ordered InP0.5As0.5 (P-4m2, no. 115) by GW (G0W0@PBE) => calculated smallest valence-to-conduction band gap at the same k-point 0.601 eV
NaCl-type sodium iodide, 1 GPa by DFT (LDA) => calculated smallest valence-to-conduction band gap at the same k-point 3.579 eV; vs expt.: NaI (rock salt, Fm-3m) at ambient pressure: band gap = 5.9 eV (mostly low-temperature values)
L12 ZrAl3 (Pm-3m) by DFT-PBEsol (remark: doubtful) => N(E) within ~0.4 eV of E_F 0.453 states/eV per atom
face-centered cubic gold, -2% equibiaxial strain in (001) by DFT (LDA) => calculated band-gap energy 0.00 eV; vs expt.: unstrained Au (Fm-3m): band gap = 0 eV (a metal, no gap)
rutile-type silicon(IV) oxide, -1% axial strain in the [110] direction by PET-MAD-S 1.6 (machine-learned potential) => volume 7.7 Å^3/atom; vs expt.: unstrained SiO2 (P42/mnm): volume = 7.79 Å³/atom (diffraction)
HfZrTiN3 (I4mm, no. 107) by PET-OMat-S (machine-learned potential) => E_form -1.78 eV atom⁻¹
fluorite-type lanthanum dihydride, -1% equibiaxial strain in (001) by DFT-PBEsol => in-plane ρλ product 16.39 10⁻¹⁶ Ω m², ρ_0λ along c 17.17 10⁻¹⁶ Ω m², strain energy 0.786 meV per atom, average in-plane stress (tensile positive) -0.848 GPa
hexagonal vanadium diboride, shear strain of +6.75% between the [0001] and [11-20] directions by DFT-PBEsol => N(E) within ~0.2 eV of E_F 0.392 states/eV per atom, average electron speed at the Fermi level 5.008 10⁵ m/s, direction-averaged ω_p 6.134 eV, (ρλ)_avg over directions 7.139 10⁻¹⁶ Ω m², strain energy 26.44 meV per atom, shear stress τ 16.48 GPa
HAlO2 (Pmn21) by PET-OMAD-S (machine-learned potential) (remark: without LO-TO splitting) => highest optical phonon frequency at Γ 2052 cm-1; vs expt.: HAlO2 (boehmite, orthorhombic, Cmc21): highest zone-centre phonon = 3290 cm⁻¹ (powder, 300 K, FTIR)
Na (C2/m) by DFT-PBEsol => mass density 1.074 g/cm3, conventional-cell β 101.4 deg; vs expt.: Na (bcc, Im-3m): density = 0.97 g/cm³
L12 NbIr3 by DFT (LDA) => volume 14.6 Å^3/atom; vs expt.: volume = 14.72 Å³/atom (diffraction)
L12 Pt3Zn (Pm-3m) by PET-OMAD-S (machine-learned potential) => ν_H 0.353, v_L (polycrystal) 4.062 km s⁻¹, transverse acoustic velocity v_T in polycrystalline form 1.938 km s⁻¹, Debye temperature from elastic wave velocities 266.0 K
zinc-blende HgSe (F-43m) by DFT-PBEsol => cell parameter a 6.146 angstrom, avg. NN distance r_NN 2.661 angstrom, average distance from Se to its 4 nearest neighbors 2.661 angstrom; vs expt.: a = 6.07 Å (zinc blende, 300 K)
diamond cubic elemental tin, -3% equibiaxial strain in (001) by DFT-PBEsol => volume 33.7 Å^3/atom; vs expt.: unstrained Sn (Fd-3m): volume = 34.19 Å³/atom (diffraction)
sodium nitrite (NaNO2) (Imm2, no. 44), +1% equibiaxial strain in (010) by DFT-r2SCAN (remark: doubtful) => cell parameter a 3.492 angstrom, shortest center-to-vertex distance in the Na coordination polyhedron 2.431 angstrom, distance from Na to its farthest first-shell neighbor 2.587 angstrom; vs expt.: NaNO2 (Imm2): a = 3.665, b = 5.358, c = 5.67 Å (diffraction, on the paper's own axes)
B2 AgCd, +2.4% axial strain in the [111] direction by DFT-r2SCAN => in-plane ρλ product 9.073 10⁻¹⁶ Ω m², ρ_0λ along c 8.914 10⁻¹⁶ Ω m², uniaxial stress (tension positive) 1.790 GPa